We ran hybrid DFT (HSE06) on Na₃H₂F (space group I4/mmm, tetragonal) and found that its calculated band gap E_g is 5.04 eV. We ran DFT-PBEsol on LaZnGe (space group P4/nmm, tetragonal) and found that its lowest optical-branch frequency at the BZ center (negative for an imaginary mode) is 44.41 cm-1. We ran hybrid DFT (HSE06) on Ti4ZrN4 (space group I4/m) and found that its N(E) within ~0.2 eV of E_F is 0.370 states/eV per atom. We ran DFT (r2SCAN) on Ba₂LaTaO₆ (space group C2/m, monoclinic) (at 2.5 GPa) and found that its calculated lowest direct band-gap energy E_dir is 4.292 eV. We ran DFT (r2SCAN) on Au₃Si (space group I4/mcm, tetragonal) (on the lattice of Ir3Si) and found that its N(E) within ~0.2 eV of E_F is 0.322 states/eV per atom. We ran HISS on VRu₂Zn (space group Fm3̄m, cubic) (at 10 GPa) and found that its atomic volume is 12.5 Å3/atom. We ran DFT (LDA) on BaO (space group P63/mmc) (started as wurtzite) and found that its total energy with respect to the NaCl-type structure is 46.84 meV atom⁻¹. When Au₃Ag₂ (space group C2/m, monoclinic) is calculated with hybrid DFT (HSE06), the atomic volume is 17.6 Å3/atom. When M'-yttrium tantalate (+4.5% shear strain between [010] and [100]) is calculated with DFT-PBEsol, the lowest optical-branch frequency at the BZ center (negative for an imaginary mode) is 116.9 cm-1. When Ga₄Al₃NSb₆ (space group R3m, rhombohedral) is calculated with DFT-PBEsol, the lowest optical-branch frequency at the BZ center (negative for an imaginary mode) is -173.2 cm-1. We ran DFT (r2SCAN) on TaNbNi (space group Fmmm, orthorhombic) and found that its crystallographic density D_x is 11.86 g/cm³, its average nearest-neighbor distance is 2.561 Å, its cell length a is 4.849 Å, its b-axis length is 8.679 Å, its c-axis lattice parameter is 8.851 Å and its mean bond length between the Ni site and its 10 nearest neighbours is 2.588 Å. When BaAgAsSe3 (space group P21/m) (on the lattice of BaAgSbSe3) is calculated with hybrid DFT (HSE06), the calculated lowest direct band-gap energy E_dir is 0.281 eV. We ran WC on MnP-type tungsten phosphide and found that its N(E) within ~0.2 eV of E_F is 0.405 states/eV per atom. When Ta₂V₃Mo (space group R3̄m, rhombohedral) is calculated with DFT (r2SCAN), the atomic volume is 15.4 Å3/atom. When VSn₂Se₄Te₂ (space group C2/m, monoclinic) is calculated with SCAN+rVV10 (remark: not the ground state), the net magnetization is 0.24 Bohr magnetons per atom. When Sc₂Co₃Ga (space group R3̄m, rhombohedral) is calculated with r²SCAN+SOC, the atomic volume is 13.9 Å3/atom. When NaSbS₃ (space group Cmc2₁, orthorhombic) is calculated with HSE06+D3(BJ) (remark: doubtful), the calculated band gap E_g is 0.51 eV. When AgLi₄NBr₂ (space group R3̄m, rhombohedral) is calculated with DFT-PBEsol, the c13 is 28.72 GPa, the c33 is 71.83 GPa, the c44 is 15.91 GPa, the polycrystalline Poisson's ratio ν (Hill average) is 0.320, the isotropic aggregate V_P is 3.983 km s⁻¹ and the polycrystalline shear wave velocity is 2.049 km s⁻¹. When ordered AlP₀.₅As₀.₅ (space group R3̄m, rhombohedral) is calculated with revTPSS, the formation energy from the elements is -0.31 eV/atom. When Ga₃SbN₃As (space group P3m1, trigonal) is calculated with hybrid DFT (HSE06), the formation energy from the elements is -0.03 eV/atom. We ran DFT (r2SCAN) on ordered Si₀.₅Ge₀.₅O₂ (space group P1, triclinic) (+0.5% biaxial strain in the (100) plane) (remark: without LO-TO splitting) and found that its maximum zone-center phonon frequency (no LO-TO splitting) is 1116 cm-1. In experiments on SiO2 (C2221) at ambient pressure, the volume is 15.08 Å³/atom (diffraction). We ran DFT-PBEsol on SiO₂ (silica) (space group C222₁, orthorhombic) (at 4 GPa) and found that its atomic volume is 13.0 Å3/atom. When NbIrPb (space group F4̄3m, cubic) is calculated with PET-MAD-S 1.6 (machine-learned potential), the atomic volume is 20.8 Å3/atom. When HgCd₃S₃Se (space group R3m, rhombohedral) is calculated with PET-OMAD-S (machine-learned potential), the lowest optical-branch frequency at the BZ center (negative for an imaginary mode) is 22.88 cm-1. When AuGaTe₂ (space group I4̄2d, tetragonal) is calculated with PET-MAD-S 1.6+D3(BJ) (machine-learned potential) (remark: without LO-TO splitting), the maximum zone-center phonon frequency (no LO-TO splitting) is 203 cm-1. We ran DFT (LDA) on CuIn2 (space group Fm-3m) and found that its formation energy from the elements is -0.06 eV/atom. When BaPtZnIn (space group R3m, rhombohedral) (+0.75% uniaxial strain along [0001]) is calculated with DFT (r2SCAN), the atomic volume is 26.8 Å3/atom. As measured, MoO3 (Pnma) has an optical gap of 3.0 eV (optical absorption). We ran DD-r²SCANH on β′-MoO3 (space group P21/c) and found that its calculated band gap E_g is 2.91 eV. When LuMo₅ (space group P4/mmm, tetragonal) (+0.5% uniaxial strain along [100]) is calculated with WC, the N(E) within ~0.2 eV of E_F is 0.768 states/eV per atom. We ran DFT-PBEsol on AgAl₂S₃I (space group Cm, monoclinic) and found that its average electron effective mass is 0.24 m₀. When Mg₄HgZnO₆ (space group P3̄m1, trigonal) is calculated with DFT-PBEsol, the hole effective mass (harmonic mean over directions) is 1.181 m₀ and the median optical transition energy is 7.266 eV. When hexagonal niobium diboride is calculated with MS2, the N(E) within ~0.2 eV of E_F is 0.343 states/eV per atom and the Fermi velocity averaged over the Fermi surface is 8.444 10⁵ m/s.